Computed values

Formula	Symmetry	Case	experiment	Theory	Remark	Result
H2 O10 U3	P1̄	N(O) defect (site 5 of 5), 1 in 20	-	HSE06	doubtful: it includes the strain energy of another functional's geometry	substitutional energy 5.65 eV
Ge1 La3 S2	Immm	(010) face, 8.9 Å film	-	r²SCAN+rVV10	-	density of states within about 0.2 eV of the Fermi energy 0.362 states/eV per atom
chalcopyrite MgSiAs₂	-	Au(Si) defect, 10% Au	-	r²SCAN	-	unit-cell parameter a 5.893 Å; cell parameter along the c axis 10.89 Å; average distance from the impurity site to the 4 nearest atoms 2.508 Å; volumetric strain based on volume per atom 1.087 %
Ru2CuAl3	P4/nmm	(100) surface, 4.2 Å film	-	v2-sregTM	-	work function φ 4.60 eV
Al1 Pt2	Pnma	(100) face, 5.4 Å film	-	r²SCAN	doubtful: the cells may differ in a second way, such as a distortion that only some of them made, so their differences needn't come from the stated change	work function φ 4.64 eV
SrMg2CrN4	Pmn21	(010) surface, 11.2 Å film	-	r²SCAN+rVV10	-	γ_surf 1.29 J/m^2
Rb2CdF2Cl2	I4/mmm	-	-	r²SCAN	-	average electron effective mass 0.49 m₀
Au1 P1 S2	-	S(P)× defect in a sheet, 32-atom cell	-	PBEsol	doubtful: the moment doesn't fit the electron count, so bands are partly filled on this k-mesh	M_tot per cell 0.776 μ_B; largest on-site spin moment 0.082 μ_B
Ga1 In3 Se4	Cm	two-dimensional (2D) nanosheet, 1 layer	-	HISS+SOC	-	calculated minimum vertical band gap 2.694 eV
Cl2 I1 Na1	R3̄m	Te(I) defect, 1 in 7	-	DD-PBE0	doubtful	calculated widest gap in the density of states around EF 2.302 eV
Ta5W4Cu	P4/mmm	(110) surface, 6.8 Å film	-	PBEsol	-	γ_surf 3.04 J/m^2
Mo1 S3 Se1 Ta1	Cm	Cl(S) defect (site 1 of 3), 1 in 18	-	rVV10	-	density of states within about 0.4 eV of the Fermi energy 0.484 states/eV per atom
InTe	Fm-3m	Na substituting for In, 1 in 16	-	PBEsol	-	substitutional energy -0.98 eV
AlIn4NAs3Sb	Cm	-	-	HSE06	-	calculated band gap 0.00 eV
Fe2 O1 Se2 Sr1	Pmmn	-	ordered moment = 3.5 μB (for Fe, 10 K, neutron powder diffraction)	B3LYP	not the ground state	largest on-site spin moment 3.363 μ_B
Rh1 V7	Im3̄m	Ir(Rh) defect, 1 in 4	-	HSE06	-	density of states within about 0.4 eV of the Fermi energy 0.938 states/eV per atom
Pd1 Ta3 V2	Cmmm	-	-	MACE-MPA-0 (machine-learned potential)	-	bulk modulus B 188 GPa
Ge1 Hf3 O8	P2/m	-	-	sX-LDA	-	calculated widest gap in the density of states around EF 4.020 eV; calculated occupied-unoccupied gap 4.020 eV
Mo3Cr	P4/mmm	W substituting for Mo (14-fold site), 1 in 24	-	HSE06	-	density of states within about 0.4 eV of the Fermi energy 0.433 states/eV per atom
Al2 As1 Sb1	P3m1	(112̄0) face, 10.4 Å film	-	PBEsol	-	valence band maximum below the vacuum level 5.04 eV
1T-ZrTe₂	P3̄m1	Ag(Zr) defect, 1 in 9	-	optB88-vdW	-	density of states within about 0.4 eV of the Fermi energy 0.423 states/eV per atom
Au1 Sc4 Zn3	P4/mmm	Mg(Zn) defect (site 3 of 3), 1 in 12	-	PET-MAD-S 1.6 (machine-learned potential)	-	substitutional energy 0.83 eV
S1 Se3 Sn2	P3m1	In(Sn) defect (site 1 of 4), 1 in 12	-	PBEsol+D3(BJ)	doubtful: it includes the strain energy of another functional's geometry	substitutional energy 0.44 eV
Fe5 Mn2	P1̄	-	-	r²SCAN	-	volume 12.7 Å^3/atom
CmPd₃	-	film, in (111) orientation,, about 7 Å thick	-	r²SCAN	not the ground state	density of states within about 0.2 eV of the Fermi energy 0.327 states/eV per atom; electron spin polarization in an energy window around EF 19.98 %; largest on-site spin moment 6.598 μ_B
Ge1 In6 N8 Zn1	Pm	Cd(In) defect (site 6 of 6), 1 in 12	-	r²SCAN	-	substitutional energy 2.31 eV
MgVGaO4	Imma	-	-	HSE06	-	largest on-site spin moment 1.850 μ_B
La1 Mg1 Ni2 P2	P3̄m1	-	-	PBEsol	-	E_form -0.94 eV/atom
Pb3CdSSe3	Cm	(010) surface, 4.2 Å film	-	HSE06	-	γ_surf 0.14 J/m^2
As5 B1 Ga2 In2	R3m	-	-	LDA	-	density of states within about 0.4 eV of the Fermi energy 0.060 states/eV per atom
Al4 Ni1 Zn1	I4₁/amd	(110) face, 10.2 Å film	-	r²SCAN	-	γ_surf 1.44 J/m^2
SrAu2Al2	I4/mmm	-	-	r²SCAN	-	density of states within about 0.2 eV of the Fermi energy 0.469 states/eV per atom